compound, space group, method, remark, formation energy [eV per atom], expt.
Ni6CoMn, Pmm2, DFT (PBEsol), -, -0.02, -
Au10LaBa, Pmmm, DFT (PBEsol), -, -0.32, -
ScIn3O6, R32, DFT-LDA, doubtful: it includes the strain energy of another functional's geometry, -2.41, -
MoCo, R-3m, PET-OMat-S (machine-learned potential), not the ground state, 0.26, -
CrAg3Cs2O4, Ibam, PBE+U, -, -1.02, -
MnCr3Co2O8, R-3m, PBE+U, -, -2.04, -
Sn4S2SeTe, Pmmm, PET-OMAD-S (machine-learned potential), -, -0.37, -
ScLiNa2Cl6, Fm-3m, r2SCAN meta-GGA, -, -2.12, -
In2TeO3, Pma2, MACE-MPA-0 (machine-learned potential), doubtful: it includes the strain energy of another functional's geometry, -1.00, -
Sn3GeO8, Immm, SevenNet-l3i5 (machine-learned potential), -, -1.60, -
BiRbSe2, R-3m, PBE+D3(BJ), doubtful: it includes the strain energy of another functional's geometry, -0.80, -
AuB3P3, Pm, revPBE, doubtful: it includes the strain energy of another functional's geometry, 0.15, -
WGeSi, Fdd2, r2SCAN meta-GGA, -, 0.09, -
WZrTe8, P422, PET-OMat-S (machine-learned potential), -, -0.28, -
WNbCN, Pmm2, PET-OMat-S (machine-learned potential), -, -0.61, -
Al3Pt2, P-3m1, DFT (PBE), -, -0.98, formation enthalpy = -475 kJ/mol (quoted from the de Boer and Pretorius compilations)
AgPtMo2, Pmm2, DFT-LDA, -, 0.06, -
Co2BaP2, I4/mmm, PET-OMat-S (machine-learned potential), -, -0.85, -
NbTi2, P-3m1, DFT (PBE), -, 0.10, -
HgY, Fm-3m, DFT (PBEsol), -, -0.34, -
GaInB2N4, Amm2, MACE-MPA-0 (machine-learned potential), -, -0.23, -
hafnium silicate (HfSiO4), P312, SevenNet-0+D3(BJ) (machine-learned potential), -, -3.07, "HfSiO4 (I41/amd): formation enthalpy = -2050 kJ/mol (powder, 298 K, drop solution calorimetry)"
Ge3Si3C, Cm, DFT (PBEsol), -, 0.22, -
Sn2PdCu3Ag2, Pm, r2SCAN meta-GGA, doubtful: it includes the strain energy of another functional's geometry, -0.02, -
SnWSe4, P3m1, rVV10, -, -0.15, -
ordered AlTe0.5Se0.5, R3m, SCAN, doubtful: it includes the strain energy of another functional's geometry, -0.59, -
ordered W0.5Mo0.5O3, P4/n, DFT (PBEsol), -, -2.11, -
rutile tin dioxide, P4_2/mnm, DFT (PBE), doubtful: it includes the strain energy of another functional's geometry, -1.56, "formation enthalpy = -580.8 kJ/mol, or -2.0066 eV/atom (298 K, combustion calorimetry)"
ZnCdMgTe3, P3m1, DFT (PBE), -, -0.59, -
Ti3La4O12, R-3, DFT (PBEsol), -, -3.48, -
Pt3Nb4P8, P-4m2, BLYP, doubtful: it includes the strain energy of another functional's geometry, -0.27, -
Co12Ta2P7, P-6, DFT (PBEsol), -, -0.74, -